{"formula": "Cu3TaSe2Te2", "sg": "Cmm2", "xc": "r2SCAN meta-GGA", "calculated E_gap [eV]": 1.4}
{"formula": "ZnTl2", "sg": "I4/mcm, tetragonal", "xc": "HSE06 hybrid DFT", "remark": "without LO-TO splitting", "highest Γ-point phonon frequency [1/cm]": 181}
{"formula": "LiInSi2O6", "sg": "C222, orthorhombic", "xc": "r2SCAN meta-GGA", "average volume per atom [Å³/atom]": 14, "observed": "LiInSi2O6 (C2/c): volume = 11.19 Å³/atom (diffraction)"}
{"formula": "LiCuSi4P6", "sg": "Cm", "xc": "r2SCAN meta-GGA", "average volume per atom [Å³/atom]": 18}
{"formula": "TiMo7", "sg": "P4/mmm, tetragonal", "case": "(001) biaxial strain, ε = -1%", "xc": "r2SCAN meta-GGA", "strain perpendicular to the (001) plane [%]": 0.688}
{"formula": "ordered Rb2Se0.5S2.5", "sg": "Cm, monoclinic", "xc": "r2SCAN meta-GGA", "density [g/cm^3]": 3.108, "mean nearest-neighbour distance [Å]": 2.631, "a [Å]": 10.54, "lattice parameter b [Å]": 7.548, "lattice parameter c [Å]": 7.805, "lattice angle β of the conventional cell [degrees]": 90.52}
{"formula": "NaAgTe", "sg": "F-43m, cubic", "xc": "AM05", "calculated E_gap [eV]": 0.6}
{"formula": "Au2MnGeS4", "sg": "I-4", "xc": "r2SCAN meta-GGA", "heat of formation [eV/atom]": -0.4}
{"formula": "Ni3AgAu2In6", "sg": "R-3, rhombohedral", "xc": "HSE12", "average volume per atom [Å³/atom]": 20}
{"formula": "TiPtAl5", "sg": "P4/mmm", "xc": "DFT (PBEsol)", "average volume per atom [Å³/atom]": 16}
{"formula": "BeAg2SnSe4", "sg": "I-4, tetragonal", "xc": "DFT (PBEsol)", "remark": "doubtful", "κ_ph(300 K) perpendicular to the c axis [W/m-K]": 1.266}
{"formula": "Sc2CAs", "sg": "P63/mmc, hexagonal", "xc": "LAK", "heat of formation [eV/atom]": -0.9}
{"formula": "NiRhF6", "sg": "R-3, rhombohedral", "case": "lattice parameters set to ZnRhF6 values", "xc": "r2SCAN meta-GGA", "mean nearest-neighbour distance [Å]": 1.937, "mean distance d_avg of the 6 nearest atoms from the Ni site [Å]": 1.976}
{"formula": "CoCu8", "sg": "I4/mmm, tetragonal", "case": "lattice parameters set to CoNi8 values", "xc": "PET-OMat-S (machine-learned potential)", "lowest ω_opt(Γ) (< 0 if imaginary) [1/cm]": 168.9}
{"formula": "LaNbO4", "sg": "I41/amd, tetragonal", "xc": "DFT (PBEsol)", "calculated E_gap [eV]": 4.2, "observed": "LaNbO4 (monoclinic fergusonite, C2/c): band gap = 4.35 eV (powder, UV-vis diffuse reflectance)"}
{"formula": "ordered HfS0.5Se1.25Te0.25", "sg": "P3m1, trigonal", "xc": "HSE06+D3(BJ)", "remark": "doubtful: it includes the strain energy of another functional's geometry", "heat of formation [eV/atom]": -1.5}
{"formula": "Sc2ZnO4", "sg": "R3m, rhombohedral", "xc": "AM05+U", "electron effective mass [m_e]": 0.80}
{"formula": "CoB", "sg": "P63/mmc", "xc": "DFT (PBEsol)", "average volume per atom [Å³/atom]": 8, "observed": "CoB (Pnma): volume = 7.86 Å³/atom (diffraction)"}
{"formula": "LN-type ZnTiO3", "xc": "DFT-LDA", "calculated E_gap [eV]": 2.8, "observed": "ZnTiO3 (R-3): band gap = 3.1 eV"}
{"formula": "ordered In0.75Al0.25As0.5Sb0.5", "sg": "P3m1, trigonal", "case": "at a pressure of 6 GPa", "xc": "DFT-LDA", "average volume per atom [Å³/atom]": 27}
{"formula": "NaS", "sg": "P-1, triclinic", "case": "lattice parameters set to NaSe values", "xc": "r2SCAN meta-GGA", "lowest ω_opt(Γ) (< 0 if imaginary) [1/cm]": 91.70, "mean electronic dielectric constant ε_∞": 3.226, "isotropically averaged refractive index n(λ → ∞)": 1.796}
{"formula": "TiV2Ir", "sg": "F-43m, cubic", "xc": "r2SCAN meta-GGA", "λ_e-ph": 0.231, "conduction-electron mean free path at room temperature [nm]": 9.493}
{"formula": "In3BP3Sb", "sg": "Amm2, orthorhombic", "xc": "PET-OMat-S (machine-learned potential)", "θ_D from elastic constants [K]": 298.7}
{"formula": "BaSrTi2N4", "sg": "I-4", "xc": "HSE06 hybrid DFT", "calculated E_gap [eV]": 3.1}